First-principles data

PBE predicts that monoclinic selenium in C2/m (under 0.5 GPa) has a cell volume per atom of 22.9 Å3/atom. Experiment gives Se (P21/c) at ambient pressure a volume of 28.47 Å³/atom (173 K, diffraction).
LDA predicts that rhombohedral Nb3V3As2 in R32 has a formation enthalpy of -0.41 eV per atom.
PBEsol gives Hf3Ge3N8 in P-6 a cell volume per atom of 14.5 Å3/atom.
PBE predicts that rhombohedral NaLiNb2O6 in R3 has a calculated band gap of 3.24 eV.
LAK predicts that rhombohedral TiMo in R-3m (remark: doubtful: it includes the strain energy of another functional's geometry) has a formation enthalpy of 0.29 eV per atom.
PBE+D3(BJ) gives hexagonal Hg6PAs in P-6m2 (under 0.5 GPa) a (V − V0)/V0 of -0.960 %.
AM05 gives antiperovskite Mn3GaC in Pm-3m (spins alternating (111) planes) (remark: doubtful: it includes the strain energy of another functional's geometry) an E − EFM (FM-initialized reference) of 18.39 meV per Mn atom.
PBEsol gives rhombohedral InGa3O6 in R3 (ε_biax = -2% in the (0001) plane) a strain energy of 11.97 meV atom⁻¹ and a mean in-plane normal stress in the tension-positive convention of -8.920 GPa.
MACE-MPA-0 (machine-learned potential) gives orthorhombic titanium orthosilicate in Cmmm a shear modulus (VRH average) of 153.7 GPa, a Hill Young's modulus EH of 382.3 GPa, a νH of 0.244, a longitudinal sound velocity vl (polycrystalline) of 10.41 km s⁻¹, a speed of sound (shear waves, polycrystal) of 6.061 km s⁻¹ and a θD from the mean sound velocity of 953.4 K.
PBEsol gives TaMnCoAl in F-43m a formation enthalpy of -0.40 eV per atom.
PBEsol gives Cd6S3Se2Te in Cm a minimum first-shell coordination distance d_min of Se of 2.616 Å and a d_max from Se to its first coordination shell of 2.655 Å.
PBEsol gives MgHg3ZnTe5 in Imm2 (-1.5% biaxial strain in the (100) plane) a cell volume per atom of 32.4 Å3/atom.
PET-MAD-S 1.6 (machine-learned potential) predicts that monoclinic Ga6AsSb5 in Cm has a cell volume per atom of 27.8 Å3/atom.
MACE-MPA-0 (machine-learned potential) predicts that CsRbSnI6 in F-43m has a formation enthalpy of -1.07 eV per atom.
PET-OMat-S (machine-learned potential) predicts that cubic Li2GdIn in Fm-3m (remark: without LO-TO splitting) has a top zone-centre optical mode of 335 cm⁻¹.
SevenNet-0 (machine-learned potential) gives Zn2Sc2O5 in P63/mmc (remark: without LO-TO splitting) a top zone-centre optical mode of 649 cm⁻¹.
r²SCAN+D3(BJ) gives argutite (germanium dioxide) a calculated band gap of 2.32 eV. When GeO2 (P42/mnm) is measured, the band gap is 4.68 eV (rutile).
GFN1-xTB (tight binding) gives anatase (titanium dioxide) ((100)-plane biaxial strain: -3%, cell clamped out of plane) a strain energy of 16.89 meV atom⁻¹ and a mean in-plane normal stress in the tension-positive convention of -9.720 GPa.
PBEsol gives orthorhombic In2AlSb3 in Imm2 (remark: doubtful: the gap is so narrow that the bands may be inverted) an electron effective mass m* of 0.02 m_0.
PBE gives trigonal Sc2AlBN4 in P3m1 (under 8 GPa) a calculated band gap of 2.45 eV.
PBEsol predicts that monoclinic Sc4AlInN6 in C2/m (uniaxially strained by +1% along [010]) has a strain energy of 1.144 meV atom⁻¹ and a uniaxial stress (+ tensile, − compressive) of 3.501 GPa.
PBEsol predicts that monoclinic GaAl3N4 in Cm (ε_biax = -2.25% in the (001) plane) has an electron effective mass m* of 0.28 m_0.
MACE-MPA-0 (machine-learned potential) predicts that TiAl in P-6m2 has a cell volume per atom of 16.5 Å3/atom.
r²SCAN gives trigonal TaWMoP3 in P3m1 a mean density of states in a window of roughly ±0.2 eV centred on EF of 0.420 states/eV per atom.
PBE0 predicts that tetragonal HfSnO4 in I41/amd has a calculated band gap of 4.76 eV.
HSE06@PBE gives Ge2As2Te5 in P-3m1 (+0.5% uniaxial strain along [11-20]) a calculated lowest direct bandgap of 0.602 eV.
PBE gives monoclinic In4GaP4As in Cm (ε_biax = -1% in the (001) plane) a calculated lowest direct bandgap of 0.456 eV.
PBE predicts that monoclinic WMo4As3P2 in Cm has a cell volume per atom of 15.7 Å3/atom.
r²SCAN gives tetragonal SnSi4Ge5 in I-4 a formation enthalpy of 0.03 eV per atom.
PBE predicts that MgZn3O4 in P3m1 (remark: doubtful) has a low-frequency dielectric constant of 9.1.
MACE-MPA-0 (machine-learned potential) predicts that tetragonal NiCu in I41/amd has a cell volume per atom of 11.4 Å3/atom.
PBEsol predicts that monoclinic MgVAsO6 in Cm has an electron effective mass m* of 2.89 m_0.